[PBEsol] PbSi5 (C2/m), +1.2% (001) biaxial strain: lowest zone-center optical phonon frequency (negative if imaginary) = 35.97 cm⁻¹
[HSE06+D3(BJ)] LuFClI (R3m) (remark: doubtful): hole conductivity effective mass (directional harmonic mean) = 0.572 m0
[r²SCAN] TiPdZn2 (Pmmn): resistivity ρ at 300 K = 46.3 μΩ-cm
[mBEEF] BeInAlSeS3 (P1) (remark: doubtful): hole conductivity effective mass (directional harmonic mean) = 1.896 m0
[r2SCAN+D3(BJ)] HfSn2S5Se (P3m1): E_form = -1.00 eV/atom
[SOGGA] Sr2PdPtP2 (Pc): near-Fermi-level density of states (DOS, window half-width ≈ 0.4 eV) = 0.423 states/eV per atom
[r²SCAN] PdNiP (P-62m): near-Fermi-level density of states (DOS, window half-width ≈ 0.2 eV) = 0.588 states/eV per atom
[PBEsol] Mg2Pb5S4Se3 (R3m) (remark: doubtful: the gap is so narrow that the bands may be inverted): average electron effective mass = 0.25 m0
[GW (G0W0 from r2SCAN)] ScAgO2 (P63/mmc), at 4 GPa: calculated bandgap energy = 3.73 eV [expt.: ScAgO2 (R-3m) at ambient pressure: optical gap 3.8 eV (powder, diffuse reflectance)]
[r²SCAN] Ba2Ag2SeTeF2 (P4mm), ε_biax = +3% in the (100) plane, all other strains zero: lowest zone-center optical phonon frequency (negative if imaginary) = 28.15 cm⁻¹
[PET-MAD-S 1.6 (machine-learned potential)] La2CuAuZn4Ge2 (Amm2): G_H = 32.49 GPa, Young's modulus (Voigt–Reuss–Hill average) = 86.26 GPa, highest Gamma-point phonon wavenumber of the calculated cell = 231.8 cm⁻¹, enthalpy of mixing ΔH_mix from the I4mm end members LaAuZn2Ge and LaCuZn2Ge = 0.084 meV/atom, isotropic Poisson ratio (VRH) = 0.328, polycrystalline P-wave velocity = 3.956 km/s
[PBEsol] MgSnP2O8 (C2/m) (remark: doubtful): hole conductivity effective mass (directional harmonic mean) = 1.982 m0
[r²SCAN] Mo2TaSi3 (Amm2): near-Fermi-level density of states (DOS, window half-width ≈ 0.2 eV) = 0.458 states/eV per atom
[PBEsol] Sc2In2Ga3N7 (R3m): cell volume per atom = 10.8 A^3/atom
[r²SCAN] Ti2NiGa (P4/mmm), in the unit cell of Sc2NiGa: average nearest-neighbor distance ⟨d_NN⟩ = 2.772 Å, mean bond length between the Ti site and its 14 nearest neighbours = 3.001 Å
[r²SCAN] CuZn3Te4 (P-43m), -1% (110) biaxial strain (remark: without LO-TO splitting): highest-frequency Γ mode without LO–TO splitting = 185 cm⁻¹
[WC] orthorhombic barium titanium oxide, applied [100]–[001] shear of +3.38%: calculated E_g (direct) = 2.800 eV [expt.: unstrained BaTiO3 (tetragonal, P4mm): smallest direct gap 3.05 eV (single crystal, 298 K, from k^2 extrapolation, optical absorption edge)]
[PET-OMat-S+D3(BJ) (machine-learned potential)] AgHg2AlSe3S (Cm): G_H = 14.71 GPa, Young's modulus (Voigt–Reuss–Hill average) = 40.15 GPa, isotropic Poisson ratio (VRH) = 0.365, polycrystalline P-wave velocity = 3.270 km/s, v_t (polycrystal) = 1.507 km/s, θ_D from elastic constants = 171.1 K
[PBEsol] NbV2C2 (R-3m): ab-plane ρ × λ = 10.48 10⁻¹⁶ Ω m², bulk resistivity × MFP, c direction = 9.641 10⁻¹⁶ Ω m², isotropic Poisson ratio (VRH) = 0.266, polycrystalline P-wave velocity = 8.034 km/s, v_t (polycrystal) = 4.540 km/s, θ_D from elastic constants = 677.9 K
[r2SCAN+rVV10] NaCaHgSb (F-43m): average electron effective mass = 0.18 m0
[r²SCAN] Zr4BiAs3Se4 (Cm): cell volume per atom = 21.7 A^3/atom
[r²SCAN] RbAu3Ge (R3m): cell volume per atom = 24.7 A^3/atom
[MACE-MPA-0 (machine-learned potential)] BaSrMn2Sn2Sb2 (Amm2): bulk modulus K = 43 GPa
[HSE06] Mg2HgZnS4 (I-42m): calculated bandgap energy = 2.81 eV
[HSE06] Ag2ZnSiO4 (I-4): calculated E_g (direct) = 2.524 eV, hole conductivity effective mass (directional harmonic mean) = 2.106 m0
[Stillinger-Weber (force field)] ordered HgS0.5Te0.5 (I-42d) (remark: without LO-TO splitting): highest-frequency Γ mode without LO–TO splitting = 336 cm⁻¹
[HSE06] WTi2MoC4 (R3m) (remark: doubtful: it includes the strain energy of another functional's geometry): E_form = -0.46 eV/atom
[LDA] HfV2O4 (I41/amd): largest single-site spin moment (m_max) = 1.983 μ_B
[PBEsol] Hg3S2Se (P31m): E_form = -0.20 eV/atom
[TASK] KBrF2 (P63/mmc): calculated bandgap energy = 3.94 eV
[PBEsol] Sc3CoRuNi (I4/mmm): E_form = -0.49 eV/atom
[DD-r2SCANH] Sc2ZnSnO6 (R3), +1% [0001] uniaxial strain: calculated bandgap energy = 5.83 eV